## α-Sn
optB88-vdW results
average DOS within approximately ±0.2 eV of the Fermi level: 0.094 states/eV per atom

## rhombohedral Cd2In2O5 (No. 160)
GGA-PBEsol results
G_VRH: 26.65 GPa
VRH Young's modulus: 74.89 GPa
C11: 175.9 GPa
C12: 133.5 GPa
C13: 92.71 GPa
C33: 194.9 GPa

## β-tin Ge
DFT-LDA results
average DOS within approximately ±0.4 eV of the Fermi level: 0.419 states/eV per atom
frequency of the highest optical mode at Γ in the computed cell: 210.0 cm-1

## monoclinic Mg4PAsI2 (No. 10)
GGA-PBEsol results
directional harmonic mean hole mass ⟨1/m_h*⟩⁻¹: 0.319 m₀
G_VRH: 24.65 GPa
VRH Young's modulus: 62.62 GPa
frequency of the highest optical mode at Γ in the computed cell: 313.0 cm-1
Poisson's ratio (Hill): 0.270
polycrystalline longitudinal sound velocity: 4.435 km s⁻¹

## cubic VMo (No. 221), 1/1 superlattice
GGA-PBEsol results
remark: doubtful: two programs disagree under PBEsol
electrical resistivity at 300 K: 5.1 micro-ohm cm

## tetragonal Ag2LaInSi (No. 107)
HSE06 hybrid DFT results
calculated VBM–CBM gap: 0.00 eV

## orthorhombic Y2RuPdZn (No. 44)
PET-OMat-S (machine-learned potential) results
lowest zone-center optical phonon frequency (negative if imaginary): 101.8 cm-1

## monoclinic La3YB4S12 (No. 6)
GGA-PBEsol results
atomic volume: 22.0 Å3/atom

## tetragonal NbMoCu6 (No. 123)
PBEsol+SOC results
average DOS within approximately ±0.2 eV of the Fermi level: 0.442 states/eV per atom

## orthorhombic TaWNb (No. 38)
GGA-PBEsol results
average DOS within approximately ±0.2 eV of the Fermi level: 0.938 states/eV per atom
G_VRH: 58.60 GPa
VRH Young's modulus: 162.2 GPa
direction-averaged ω_p: 7.630 eV
(ρλ)_avg over directions: 5.812 10⁻¹⁶ Ω m²
Poisson's ratio (Hill): 0.384
experiment: TaWNb (bcc, Im-3m): Young's modulus 316.7 GPa (film, nanoindentation)

## trigonal Ga3AlP2Sb2 (No. 156)
HSE06 hybrid DFT results
remark: without LO-TO splitting
highest phonon wavenumber at q = 0 (without LO–TO splitting): 434 cm-1

## tetragonal Ga5N4As (No. 119)
GGA-PBEsol results
C33: 193.8 GPa
C44: 88.21 GPa
Poisson's ratio (Hill): 0.297
theoretical Vickers hardness (H_v, empirical model): 10.48 GPa
polycrystalline longitudinal sound velocity: 6.311 km s⁻¹
v_t (polycrystal): 3.394 km s⁻¹

## triclinic MgCd5S4Te2 (No. 1)
GGA-PBEsol results
remark: doubtful
directional harmonic mean hole mass ⟨1/m_h*⟩⁻¹: 0.590 m₀

## eta-AuSn4 (No. 68), -0.8% [001] uniaxial strain
r2SCAN+SOC results
atomic volume: 25.3 Å3/atom
experiment: unstrained AuSn4 (Aea2): volume 24.84 Å³/atom (diffraction)

## trigonal Co3Ag2Ru3 (No. 156), lattice parameters set to Co3Ag2Cu3 values
DFT-LDA results
remark: doubtful
average DOS within approximately ±0.2 eV of the Fermi level: 1.090 states/eV per atom
DOS spin polarization near E_F: -10.42 %
largest local magnetic moment (spin contribution): 1.322 μ_B

## trigonal Sn2GeSTe2 (No. 156), under an applied pressure of 4 GPa
DFT-LDA results
calculated smallest direct gap: 0.209 eV